Simulation summary

[DFT-r2SCAN] In3SSe3 (space group #166): density of states within about 0.4 eV of the Fermi level = 0.324 states/eV per atom, shear modulus (Hill average) = 11.17 GPa, Young's modulus (Hill average) = 31.37 GPa, energy of mixing from In3S4 and In3Se4 in the Fd-3m structure = 4.275 meV/atom, Poisson's ratio (Hill average) = 0.405, longitudinal speed of sound in a polycrystal = 3.584 km/s
[optB86b-vdW] CoFeSi (space group #62): density of states within about 0.4 eV of the Fermi level = 1.156 states/eV per atom, spin polarisation near the Fermi level = -26.77 %, largest spin moment on one atom = 1.328 μB
[DFT (LDA)] AuCu4U (space group #216) (remark: not the ground state): density of states within about 0.4 eV of the Fermi level = 1.497 states/eV per atom, spin polarisation near the Fermi level = 66.55 %, largest spin moment on one atom = 1.182 μB
[DFT-HSE06] NbIr (space group P4/mmm), Cd substituting for Ir, 1 in 16: density of states within about 0.4 eV of the Fermi level = 0.589 states/eV per atom
[TASK] FePt3 (space group #123): density of states within about 0.4 eV of the Fermi level = 0.639 states/eV per atom, largest spin moment on one atom = 3.706 μB; vs experimental value: FePt3 (Pm-3m): ordered moment 3.3 μB (for Fe, in the phase with alternating ferromagnetic (110) sheets, on a bulk sample)
[DFT (LDA)] CuNiTiW (space group #99): density of states within about 0.4 eV of the Fermi level = 0.955 states/eV per atom, largest spin moment on one atom = 0.000 μB
[DFT-HSE06] S2Sc6Se3Si (space group #12): density of states within about 0.4 eV of the Fermi level = 0.359 states/eV per atom
[DFT-r2SCAN] HfPt2Si2 (space group #139): density of states within about 0.4 eV of the Fermi level = 0.491 states/eV per atom